Simulation summary

With MACE-MPA-0 (machine-learned potential), we obtain for N3 Sc2 Y1 [P-3m1, no. 164] (-4.5% biaxial strain in the (0001) plane) a volume per atom of 12 A^3/atom.

Calculations on Ir1 Ru6 [P-3m1, no. 164] with r²SCAN yield a DOS within ~0.4 eV of EF of 0.816 states/eV per atom.

With r²SCAN, we obtain for Ge2 Si4 W3 [Fmm2, no. 42] (+1.6% biaxial strain in the (010) plane) an E_strain of 11.69 meV/atom and an average in-plane stress (tensile positive) of 8.145 GPa.

With GGA-PBEsol, we obtain for O6 Pt1 Sn1 Y2 [R-3, no. 148] a DOS within ~0.2 eV of EF of 0.548 states/eV per atom.

With r2SCAN+D3(BJ), we obtain for Bi2 O2 Se1 [I4/mmm, no. 139] (at 4.5 GPa) a harmonic average of the effective mass of holes over crystal directions of 0.536 m₀. In experiments on Bi2 O2 Se1 (I4/mmm) at ambient pressure, the hole mass is 0.3 m_e (single crystal, transverse, ARPES).

Calculations on Mg1 Te2 Zn1 [P3m1, no. 156] with GGA-PBE yield a volume per atom of 32 A^3/atom.

With PET-OMat-S (machine-learned potential), we obtain for Bi2 S3 Sb1 [P-3m1, no. 164] (at 1 GPa) a volume per atom of 24 A^3/atom.

Calculations on O6 Rb1 Ru2 [Fd-3m, no. 227] with PET-OMat-S (machine-learned potential) yield an isotropic aggregate VP of 6.644 km s⁻¹, a polycrystalline shear wave velocity of 3.906 km s⁻¹ and an elastic Debye temperature θD of 527.8 K.

With BLYP, we obtain for P8 Si3 Zr3 [P-6, no. 174] a DOS within ~0.4 eV of EF of 0.329 states/eV per atom.

With PBE+U, we obtain for Ga2 Mn1 O4 [Fd-3m, no. 227] a largest single-site spin moment (m_max) of 4.580 μB. Experimentally, it has an ordered moment of 3.6 μB (cubic, for Mn, 4.2 K).

With PET-OMAD-S (machine-learned potential), we obtain for Ru1 Si1 [P2₁3, no. 198] (on the lattice of CoSi) (remark: without LO-TO splitting) a highest-frequency Γ mode without LO–TO splitting of 561 cm^-1.

With GGA-PBEsol, we obtain for B1 In5 N6 [P31m, no. 157] a lowest Γ-point phonon frequency excluding acoustic modes (imaginary reported as negative) of 96.91 cm^-1.

Calculations on CsSrF3 [Pm-3m] (on the lattice of CsHgF3) with GW (G0W0 from PBE) yield a theoretical lowest direct band-gap energy E_dir of 9.830 eV.

With GGA-PBE, we obtain for Bi2 Ge1 Se2 Te2 [I-4m2, no. 119] (at 2 GPa) a lattice parameter a of 5.967 Å, a lattice constant c of 11.97 Å, a mass density of 7.040 g/cm3, an average nearest-neighbour interatomic distance of 2.932 Å, a smallest first-neighbour distance of selenium of 2.954 Å and a distance from selenium to the furthest atom in its first coordination sphere of 2.984 Å.

With PET-MAD-S 1.6 (machine-learned potential), we obtain for a sheet of Sb4 Se1 Te5 (remark: without LO-TO splitting) a highest-frequency Γ mode without LO–TO splitting of 186 cm^-1.

Calculations on a sheet of As1 Bi1 Se2 Te1 with HSE06@PBE yield a theoretical lowest direct band-gap energy E_dir of 1.645 eV.

Calculations on TiTaNbCo9 [P4mm] (-1% biaxial strain in the (001) plane) with GGA-PBEsol yield a DOS within ~0.4 eV of EF of 1.151 states/eV per atom.

Calculations on Mo1 Ta1 [Cmmm, no. 65] (+0.75% biaxial strain in the (100) plane) with PBE+SOC yield a DOS within ~0.2 eV of EF of 0.729 states/eV per atom and an avg. Fermi velocity vF of 6.383 10⁵ m/s.

Calculations on Ba2 Ca1 Hf3 O9 [Cmmm, no. 65] with LDA (remark: doubtful: it includes the strain energy of another functional's geometry) yield an E_f of -3.8 eV/atom.

With BLYP, we obtain for As1 Ta1 [I4₁md, no. 109] a volume per atom of 19 A^3/atom.

Calculations on Hf1 O6 Pb2 Sn1 [P4/mmm, no. 123] with GGA-PBE yield a mass density of 9.456 g/cm3, an average nearest-neighbour interatomic distance of 2.233 Å, a lattice parameter a of 4.152 Å, a lattice constant c of 8.228 Å and an average distance from the Hf site to its 6 nearest neighbors of 2.073 Å.

With HSE06@PBE, we obtain for Ca2 O6 Sb1 Ta1 [I4/m, no. 87] a theoretical lowest direct band-gap energy E_dir of 2.517 eV.

Calculations on Mo1 Te8 Ti2 W1 [P-6m2, no. 187] (+1.6% uniaxial strain along [1-100]) with rev-vdW-DF2 yield a ⟨ε⊥⟩ of -0.425 %.

Calculations on Nb1 O5 Ta1 [P2/m, no. 10] (+2.25% biaxial strain in the (001) plane) with GGA-PBE yield a distance from oxygen to the furthest atom in its first coordination sphere of 1.947 Å and a perpendicular strain ε⊥ along the (001) normal of -0.767 %.

Calculations on 2H-AgInO₂ (-1% biaxial strain in the (0001) plane) with r²SCAN (remark: doubtful: the differences between the cells may be largely numerical noise or rounding) yield a conduction-band effective mass of 0.30 m₀.

With r²SCAN, we obtain for Mo3 Te8 Zr1 [Pm, no. 6] (at 2 GPa) a DOS within ~0.4 eV of EF of 0.439 states/eV per atom.

Calculations on Ga3AlO6 [Cm] (+2% uniaxial strain along [010]) with GLLB-SC (remark: doubtful) yield a harmonic average of the effective mass of holes over crystal directions of 1.095 m₀.

With GW (G0W0 from PBE), we obtain for B1 In1 N2 [R3m, no. 160] a theoretical lowest direct band-gap energy E_dir of 1.649 eV.

Calculations on Mo1 N2 Ti1 [P6₃/mmc, no. 194] with r²SCAN yield an elastic stiffness coefficient c33 of 787.7 GPa, an elastic stiffness coefficient c44 of 223.7 GPa, a polycrystalline Poisson's ratio ν (Hill average) of 0.230, an isotropic aggregate VP of 9.153 km s⁻¹, a polycrystalline shear wave velocity of 5.422 km s⁻¹ and an elastic Debye temperature θD of 835.3 K.

Calculations on Mn1 P3 V3 [C2/m, no. 12] with GGA-PBE yield a volume per atom of 13 A^3/atom.

With GGA-PBE, we obtain for Sb3InO4Se2 [Amm2] (at 16 GPa) a DOS within ~0.2 eV of EF of 0.065 states/eV per atom.

Calculations on CdZn6Se3Te4 [R3m] (+3% biaxial strain in the (0001) plane) with r²SCAN yield a volume per atom of 28 A^3/atom.